At the PET-OMAD-S (machine-learned potential) level, monoclinic Ge$_3$Si$_3$N$_8$ (#6) (-1.6% biaxial strain in the (001) plane) shows a volume of 11.2 Å³ per atom.

According to PET-OMat-S (machine-learned potential), Bi2RuFeO6 (R3) (+2% biaxial strain in the (0001) plane) has a volume of 13.4 Å³ per atom.

At the SevenNet-l3i5 (machine-learned potential) level, Heusler Ru$_2$FeSi shows a volume of 12.9 Å³ per atom.

According to Buckingham (force field), anatase TiO$_2$ (-3% biaxial strain in the (100) plane) has a volume of 10.8 Å³ per atom. Experiment gives unstrained TiO2 (I41/amd) a volume of 11.36 Å³/atom (diffraction).

According to r2SCAN, monoclinic Sr$_2$Pd$_2$In (#15) (+0.8% uniaxial strain along [001]) has a volume of 25.7 Å³ per atom. Measurements on unstrained Sr2Pd2In (C2/c) find a volume of 25.54 Å³/atom (diffraction).

According to PET-OMat-S (machine-learned potential), cubic BaTiO3 (Pm-3m) (+1.2% biaxial strain in the (001) plane) has a volume of 13.3 Å³ per atom. Experiment gives unstrained BaTiO3 (Pm-3m) a volume of 12.87 Å³/atom (diffraction).

According to WC, rhombohedral Co$_3$PdSi$_4$ (#146) (+1% biaxial strain in the (10-10) plane) has a volume of 11.6 Å³ per atom.

At the LAK level, Ge5C3 (Amm2) shows a volume of 15.7 Å³ per atom.

According to PBEsol, wurtzite AlN (+1% uniaxial strain along [11-20]) has a volume of 10.5 Å³ per atom. In the lab, unstrained AlN (P63mc) shows a volume of 10.43 Å³/atom (diffraction).

At the PBE level, rhombohedral Au$_5$Sn (#155) (-4.5% uniaxial strain along [1-100]) shows a volume of 18.8 Å³ per atom. Experiment gives unstrained Au5Sn (R32) a volume of 17.88 Å³/atom (diffraction).

At the PBE+D3(BJ) level, trigonal W$_2$SSe$_3$ (#156) shows a volume of 19.2 Å³ per atom.

At the PBEsol level, ScPb2BiO6 (Amm2) shows a volume of 14.6 Å³ per atom.

According to PBE, trigonal CaCd$_2$As$_2$ (#164) (+3% biaxial strain in the (0001) plane) has a volume of 25.8 Å³ per atom. Measurements on unstrained CaCd2As2 (P-3m1) find a volume of 23.99 Å³/atom (diffraction).

According to PET-MAD-S 1.6 (machine-learned potential), cubic NiCu$_2$Al (#216) (at 1.5 GPa) has a volume of 11.5 Å³ per atom.

At the PBEsol level, tetragonal VSi$_5$C$_6$ (#115) (at 5 GPa) shows a volume of 10.3 Å³ per atom.

According to r2SCAN, hexagonal LiCl (#194) has a volume of 17.5 Å³ per atom. As measured, LiCl (Fm-3m) has a volume of 17.00 Å³/atom (diffraction).